Q: What does PET-OMat-S (machine-learned potential) give for Ge substituting for In in Ba2InSbO6 (Fm-3m) (1 in 4)?
A: The substitution energy is 0.94 eV.

Task: estimate the LDA result for a sheet of CdI2-type VBr2 (P-3m1) (2 layers) (remark: not the ground state).
Answer: cleavage energy 0.17 J/m²

Q: What does PET-OMat-S (machine-learned potential) give for the (001) surface of Zr2NiCu (P21/m) (5.9 Å film)?
A: The surface energy σ is 1.80 J/m².

Q: What does HSE06 give for the (100) surface of MnNi2Cu (I4/mmm) (3.6 Å film)?
A: The net magnetization is 1.51 μB per atom.

Task: estimate the PET-OMat-S+D3(BJ) (machine-learned potential) result for substitutional Na on the Ga site in Ga2S2Te (#109) (1 in 16).
Answer: substitution energy 1.03 eV

Task: estimate the r2SCAN result for Hf2AgCu (#99).
Answer: DOS within ~0.4 eV of E_F 0.489 states/eV per atom

Task: estimate the HISS result for the (11-20) FrYO2 surface (#194) (3.5 Å film).
Answer: calculated bandgap energy 4.23 eV

Q: What does PBEsol give for a neutral Ba-site vacancy (site 3 of 3) in Ba5LaO6 (#12) (36-atom cell, from the pure elements)?
A: The formation enthalpy is 1.43 eV.

Task: estimate the r2SCAN+SOC result for the (010) HgZnS2 surface (#33) (11.9 Å film) (remark: doubtful: it includes the strain energy of another functional's geometry).
Answer: surface energy σ 0.33 J/m²

Q: What does r2SCAN give for Hf2Al5Ga (#21)?
A: The formation energy is -0.42 eV/atom.

Q: What does PBEsol give for the (10-10) surface of RbTlI2 (R-3m) (7.2 Å film)?
A: The EA is 1.96 eV.

Q: What does HSE06 give for rhombohedral BaTiO3 (R3m)?
A: The calculated width of the largest electronic gap close to E_F is 4.110 eV and the calculated energy gap between occupied and unoccupied states is 4.110 eV.
Measurements on BaTiO3 (tetragonal, P4mm) find a band gap of 3.2 eV (approximate).

Task: estimate the r2SCAN result for the (100) surface of MoNi8 (I4/mmm) (14.9 Å film) (remark: doubtful: it includes the strain energy of another functional's geometry).
Answer: surface energy σ 2.61 J/m²

Q: What does PBEsol give for P substituting for S (next to 3 Cd and 1 Mn) in Cd4MnS5 (I-4) (1 in 15)?
A: The net spin magnetisation per cell is 14 μ_B and the maximum local spin moment is 4.080 μ_B.

Task: estimate the SevenNet-0 (machine-learned potential) result for the (100) Au4AgSn surface (#12) (9.6 Å film).
Answer: surface energy σ 0.45 J/m²

Task: estimate the MACE-MPA-0 (machine-learned potential) result for Ba3Lu4O9 (#146).
Answer: atomic volume 16.4 Å³/atom
When it is measured, the volume is 16.24 Å³/atom (diffraction).

Task: estimate the PBEsol result for RuPd5GeSi2 (#38) (remark: without LO-TO splitting).
Answer: highest optical phonon frequency at Γ 388 cm^-1

Task: estimate the PBEsol result for the (11-20) Y2LuScO6 surface (#187) (3.6 Å film).
Answer: valence band maximum below the vacuum level 5.37 eV

Q: What does PBEsol give for TaMoSi (#189)?
A: The C33 is 352.7 GPa, the C44 is 153.3 GPa, the ν_VRH is 0.277, the polycrystalline longitudinal sound velocity is 6.086 km/s, the S-wave velocity of the polycrystalline material is 3.378 km/s and the Debye temperature from elastic wave velocities is 453.8 K.

Task: estimate the r2SCAN+SOC result for the (100) BaRuZnP surface (#129) (5.9 Å film) (remark: doubtful: it includes the strain energy of another functional's geometry).
Answer: surface energy σ 0.93 J/m²

Q: What does r2SCAN give for substitutional Zr on the Hf site in Y2HfN3 (#164) (1 in 4)?
A: The DOS within ~0.4 eV of E_F is 0.183 states/eV per atom.

Q: What does HSE06 give for substitutional Li on the Hg site in Ag2HgSnTe4 (#121) (1 in 4)?
A: The calculated width of the largest electronic gap close to E_F is 0.408 eV and the calculated energy gap between occupied and unoccupied states is 0.000 eV.

Q: What does r2SCAN give for the (010) surface of La2CoMnO6 (P21/c) (8.1 Å film)?
A: The EA is 4.45 eV.

Task: estimate the PBEsol result for Na2LiRh3S6 (#148).
Answer: electron effective mass m* 0.37 mₑ